First-principles data

BaGa2Ge2 (I4/mmm)
functional: r2SCAN+D3(BJ)-ATM
calculated band gap: 0.00 eV

bunsenite (NiO)
functional: DFT-PBEsol
remark: not the ground state; doubtful: the moment doesn't fit the electron count, so bands are partly filled on this k-mesh
electronic DOS in a window of about ±0.4 eV centered on the Fermi energy: 0.861 states/eV per atom
DOS spin polarization near E_F: -20.36 %
maximum site-projected spin moment: 0.998 μ_B
experiment: ordered moment 2.2 μB (for Ni, 300 K, magnetic X-ray scattering)

SrMg2PtIn (I4mm), neutral antisite Mg on the Pt sublattice, 25-atom cell, from the pure elements
functional: DFT (r2SCAN)
formation energy E_f: 2.43 eV

K2AgAuS2 (C2/m), (010) surface, 9.5 Å film
functional: HISS
calculated band gap: 3.38 eV

TiAu4 (I4/m), Hf-on-Au substitution, 4.17% Hf
functional: hybrid DFT (HSE06)
electronic DOS in a window of about ±0.4 eV centered on the Fermi energy: 0.412 states/eV per atom

MoPd2 (R-3m), (11-20) surface, 11.0 Å film
functional: DFT (r2SCAN)
calculated band gap: 0.00 eV

MoO2 (Fm-3m), (111) surface, 8.5 Å film
functional: DFT-PBEsol
remark: doubtful: two programs disagree under PBEsol
surface energy σ: 1.20 J m⁻²

NpSe (Fm-3m)
functional: MACE-MPA-0 (machine-learned potential)
mean atomic volume: 24.3 Å3/atom

Ca6Mg3Cu10Au2Ga9 (P2), far pair
functional: hybrid DFT (HSE06)
remark: doubtful: it includes the strain energy of another functional's geometry
E(pair) − E(isolated defects): -0.481 eV

Ta2NbWS8 (P3m1), Cl-on-S substitution (site 4 of 8), 1 in 32
functional: hybrid DFT (HSE06)
remark: doubtful: it includes the strain energy of another functional's geometry
ΔE_sub: -0.86 eV

InGa2N2As (Imm2)
functional: hybrid DFT (HSE06)
remark: doubtful: it includes the strain energy of another functional's geometry
ΔH_f: -0.09 eV per atom

Au6Ag5In (Immm), (001) surface, 6.1 Å film
functional: PET-MAD-S 1.6 (machine-learned potential)
surface energy σ: 1.07 J m⁻²

TiW7 (Im-3m), neutral W-site vacancy (next to 2 Ti and 6 W), 32-atom cell
functional: DFT-PBEsol
electronic DOS in a window of about ±0.4 eV centered on the Fermi energy: 0.589 states/eV per atom

Ti2NbRh3 (P4/mmm), (110) surface, 6.2 Å film
functional: DFT (r2SCAN)
calculated band gap: 0.00 eV

Sn2Si7C (R3m), neutral antisite C on the Si sublattice (site 5 of 7), 40-atom cell, from the pure elements
functional: DFT (r2SCAN)
formation energy E_f: 1.88 eV

CuSi2P3 (Cm), S-on-P substitution (next to 2 Cu and 2 Si), 1 in 15
functional: DFT (r2SCAN)
unit-cell parameter a: 6.418 Å
unit cell dimension b: 11.00 Å
cell parameter along the c axis: 3.699 Å
average of the 4 shortest interatomic distances from the doping site: 2.290 Å
atomic volume change ΔΩ/Ω_0: -0.299 %

W6PdIr (Pm-3)
functional: DFT-PBEsol
electronic DOS in a window of about ±0.4 eV centered on the Fermi energy: 0.966 states/eV per atom
Voigt–Reuss–Hill shear modulus: 98.44 GPa
Hill-averaged Young's modulus: 267.6 GPa
largest normal-mode wavenumber at the simulation cell's Brillouin-zone center: 250.5 cm-1
ΔE_mix vs. Pm-3n W3Ir and Pm-3n W3Pd: 5.818 meV atom⁻¹
Voigt-Reuss-Hill Poisson ratio ν_VRH: 0.359

MgLaSi2 (I4_1/amd), (110) surface, 7.6 Å film
functional: hybrid DFT (HSE06)
remark: doubtful: it includes the strain energy of another functional's geometry
surface energy σ: 1.06 J m⁻²

Mg2NiAg (Fm-3m)
functional: LDA (VWN)
electronic DOS in a window of about ±0.4 eV centered on the Fermi energy: 0.422 states/eV per atom

CuIrS2, (11-20)-oriented film, about 14 Å thick (on the ordered crystal's own axes)
functional: HSE12
electron affinity (EA): 4.47 eV

Ti4RuPd (P4/mmm), (101) surface, 5.8 Å film
functional: DFT-PBEsol
calculated band gap: 0.00 eV

β-Ga2Se3 (Cc), Ti substituting for Ga (site 2 of 2), 1 in 12
functional: DFT-PBEsol
net spin magnetic moment per cell: 1 μ_B
maximum site-projected spin moment: 0.694 μ_B

Pt7Cu (Fm-3m), Sn-on-Cu substitution, 12.5% Sn
functional: DFT-PBEsol
electronic DOS in a window of about ±0.4 eV centered on the Fermi energy: 1.111 states/eV per atom

L12 Fe3Ge, Hf-on-Fe substitution, 1 in 24
functional: DFT (r2SCAN)
electronic DOS in a window of about ±0.4 eV centered on the Fermi energy: 0.454 states/eV per atom
DOS spin polarization near E_F: -11.59 %
net spin magnetic moment per cell: 59.07 μ_B
maximum site-projected spin moment: 2.807 μ_B